crystal	space group	case	theory	result	experiment
Ba2AgCuAs2	P-6m2	-	MACE-MPA-0 (machine-learned potential)	lowest zone-center optical phonon frequency (negative if imaginary) 65.99 cm^-1	-
Rb2CN2	C2/m	-	PET-OMat-S (machine-learned potential)	lowest zone-center optical phonon frequency (negative if imaginary) 64.71 cm^-1	-
CrSbF6	#148	-	PET-OMat-S (machine-learned potential)	lowest zone-center optical phonon frequency (negative if imaginary) 53.77 cm^-1	-
cristobalite-type germanium dioxide	#92	-	r2SCAN+D3(BJ)-ATM	lowest zone-center optical phonon frequency (negative if imaginary) 73.67 cm^-1; relative permittivity εr (electronic contribution, averaged over directions) 2.828; directionally averaged long-wavelength refractive index 1.682; birefringence Δn (ne − no) -0.006	GeO2 (P42/mnm): electronic permittivity 4.1 (in the basal plane); GeO2 (hexagonal, P3121): refractive index 1.71, size of the birefringence 0.04
titanium germanide (TiGe)	#62	-	PBEsol	lowest zone-center optical phonon frequency (negative if imaginary) 109.1 cm^-1	-
lead tin telluride (PbSnTe2)	#160	uniaxial strain ∥ [1-100]: +2.4%	PBEsol	lowest zone-center optical phonon frequency (negative if imaginary) 50.89 cm^-1	-
strontium calcium bismuth oxide (SrCaBi4O8)	#8	-	r2SCAN+D3(BJ)	lowest zone-center optical phonon frequency (negative if imaginary) 33.62 cm^-1	-
magnesium copper vanadium telluride (MgCu2VTe4)	#121	in the MgCu2SnTe4 lattice	r²SCAN	lowest zone-center optical phonon frequency (negative if imaginary) 58.29 cm^-1	-
yttrium boride (Y5B)	#166	-	PET-OMat-S (machine-learned potential)	lowest zone-center optical phonon frequency (negative if imaginary) 30.80 cm^-1	-
titanium nickel silicide (TiNiSi4)	#166	-	LDA	lowest zone-center optical phonon frequency (negative if imaginary) 158.3 cm^-1	-
lutetium chromium oxide (Lu2CrO6)	#121	-	r²SCAN	lowest zone-center optical phonon frequency (negative if imaginary) 74.94 cm^-1	-
manganese palladium copper germanide (MnPdCuGe2)	#119	-	SevenNet-l3i5 (machine-learned potential)	lowest zone-center optical phonon frequency (negative if imaginary) 46.47 cm^-1	-
AsSeBr	#11	-	LDA	lowest zone-center optical phonon frequency (negative if imaginary) 69.02 cm^-1	-
CsAcOSe	#160	-	PBEsol	lowest zone-center optical phonon frequency (negative if imaginary) 45.56 cm^-1; relative permittivity εr (electronic contribution, averaged over directions) 4.926; directionally averaged long-wavelength refractive index 2.219; birefringence Δn (ne − no) -0.099	-
PtNiCu2Al4 intermetallic	#47	-	PBEsol	lowest zone-center optical phonon frequency (negative if imaginary) 71.40 cm^-1; electron-phonon mass enhancement parameter λ 0.340; electronic mean free path at T = 300 K 16.01 nm	-
palladium germanide (Pd5Ge)	#12	-	MACE-MPA-0 (machine-learned potential)	lowest zone-center optical phonon frequency (negative if imaginary) 67.05 cm^-1	-